DFT results

With DFT (PBEsol), we obtain for Rb2Na2SeTe (P4mm) (remark: without LO-TO splitting) a highest Γ-point phonon frequency of 187 1/cm.
With DFT (PBEsol), we obtain for La2Pd2SiAs (P-6m2) (remark: without LO-TO splitting) a highest Γ-point phonon frequency of 292 1/cm.
Calculations on Zr5Zn (P-62m) (+0.75% shear strain between [1-100] and [11-20]) with DFT (PBEsol) (remark: without LO-TO splitting) yield a highest Γ-point phonon frequency of 190 1/cm.
Calculations on In4BSb5 (Imm2) (+1% equibiaxial strain in (001)) with DFT (PBEsol) (remark: without LO-TO splitting) yield a highest Γ-point phonon frequency of 522 1/cm.
With GFN1-xTB (tight binding), we obtain for Ga6PAs4Sb (P3m1) (remark: without LO-TO splitting) a highest Γ-point phonon frequency of 302 1/cm.
As measured, Ni2SiO4 (Fd-3m) has a highest zone-centre phonon of 849 cm⁻¹ (spinel, Raman). Calculations on Ni2SiO4 (Fd-3m) with HSE06 hybrid DFT (remark: without LO-TO splitting) yield a highest Γ-point phonon frequency of 845 1/cm.
Calculations on Ti3TeSe5 (P31m) with r2SCAN+D3(BJ) (remark: without LO-TO splitting) yield a highest Γ-point phonon frequency of 302 1/cm.
With PET-OMat-S (machine-learned potential), we obtain for Ti6IrPd (I4/mmm) (remark: without LO-TO splitting) a highest Γ-point phonon frequency of 275 1/cm.
With PET-OMAD-S (machine-learned potential), we obtain for B2Al4P3As3 (P3m1) (remark: without LO-TO splitting) a highest Γ-point phonon frequency of 620 1/cm.
Calculations on Ti2ZnN MAX phase ((0001) biaxial strain, ε_∥ = +2%, ε_⊥ = 0) with PET-MAD-S 1.6 (machine-learned potential) (remark: without LO-TO splitting) yield a highest Γ-point phonon frequency of 583 1/cm.
With BEEF-vdW, we obtain for La2PdCu (Fm-3m) (remark: without LO-TO splitting) a highest Γ-point phonon frequency of 100 1/cm.
With r2SCAN meta-GGA, we obtain for MoIr (Cmmm) (remark: without LO-TO splitting) a highest Γ-point phonon frequency of 223 1/cm.
In experiments on unstrained PbO2 (P42/mnm), the highest zone-centre phonon is 653 cm⁻¹ (Raman). With r2SCAN meta-GGA, we obtain for β-PbO2 (P42/mnm) ((100) biaxial strain, ε_∥ = +2.4%, ε_⊥ = 0) (remark: without LO-TO splitting) a highest Γ-point phonon frequency of 586 1/cm.
Experiment gives YVO4 (I41/amd) at ambient pressure a highest zone-centre phonon of 891 cm⁻¹ (powder, FT-Raman). With r2SCAN meta-GGA, we obtain for wakefieldite (YVO4) (at 3 GPa) (remark: without LO-TO splitting) a highest Γ-point phonon frequency of 933 1/cm.
Calculations on LiCuInAlTe4 (I-4) (+3% uniaxial strain parallel to [110]) with DFT (PBEsol) (remark: without LO-TO splitting) yield a highest Γ-point phonon frequency of 354 1/cm.
Calculations on V4N2AsSb (P-6m2) with DFT (PBEsol) (remark: without LO-TO splitting) yield a highest Γ-point phonon frequency of 581 1/cm.
With SevenNet-l3i5 (machine-learned potential), we obtain for Cs3O4F (I4/mmm) (remark: without LO-TO splitting) a highest Γ-point phonon frequency of 1110 1/cm.
With DFT (PBEsol), we obtain for FeRhSi2 (P4/mmm) (remark: without LO-TO splitting) a highest Γ-point phonon frequency of 325 1/cm.
Calculations on Rb2LiRhBr6 (P-3m1) (+3% strain along the [11-20] axis, no transverse cell relaxation) with DFT (PBEsol) (remark: without LO-TO splitting) yield a highest Γ-point phonon frequency of 288 1/cm.
Measurements on PdSe2 (orthorhombic puckered pentagonal layered, Pbca) at ambient pressure find a highest zone-centre phonon of 271.5 cm⁻¹ (300 K, Raman). Calculations on pyrite-type PdSe2 (at 8 GPa) with PET-OMAD-S (machine-learned potential) (remark: without LO-TO splitting) yield a highest Γ-point phonon frequency of 220 1/cm.
With DFT (PBEsol), we obtain for In2Al2AsSb3 (R3m) (remark: without LO-TO splitting) a highest Γ-point phonon frequency of 345 1/cm.
With PET-MAD-S 1.6 (machine-learned potential), we obtain for beta-MoGe2 (I4/mmm) (+4.5% shear strain between [001] and [100]) (remark: without LO-TO splitting) a highest Γ-point phonon frequency of 255 1/cm.
Calculations on AlSnTe3 (P-31m) with DFT-LDA (remark: without LO-TO splitting) yield a highest Γ-point phonon frequency of 281 1/cm.
Calculations on SrBe2P2 (P-3m1) with PET-OMat-S (machine-learned potential) (remark: without LO-TO splitting) yield a highest Γ-point phonon frequency of 508 1/cm.
Calculations on SrBi2S6 (P-31m) (+1% uniaxial strain along [1-100]) with DFT (PBEsol) (remark: without LO-TO splitting) yield a highest Γ-point phonon frequency of 287 1/cm.
Calculations on ZrPSe (Immm) with PET-OMat-S (machine-learned potential) (remark: without LO-TO splitting) yield a highest Γ-point phonon frequency of 304 1/cm.
With r2SCAN meta-GGA, we obtain for CaLaPdZn2 (Imm2) (+1.2% equibiaxial strain in (100)) (remark: without LO-TO splitting) a highest Γ-point phonon frequency of 216 1/cm.
Calculations on BaGe2 (P-3m1) with r2SCAN meta-GGA (remark: without LO-TO splitting) yield a highest Γ-point phonon frequency of 212 1/cm.
With DFT (PBEsol), we obtain for CaRhSiN (P4/nmm) (remark: without LO-TO splitting) a highest Γ-point phonon frequency of 970 1/cm.
With PET-OMat-S (machine-learned potential), we obtain for Cu3AuAl4 (P4/mmm) (remark: doubtful: it relaxed to a cell whose proportions differ from the given one's by over 8%; without LO-TO splitting) a highest Γ-point phonon frequency of 268 1/cm.
Calculations on Ga5PAs3Sb (R3m) with GFN1-xTB (tight binding) (remark: without LO-TO splitting) yield a highest Γ-point phonon frequency of 313 1/cm.
With r2SCAN meta-GGA, we obtain for SrGaScS4 (P4/nbm) (remark: without LO-TO splitting) a highest Γ-point phonon frequency of 422 1/cm.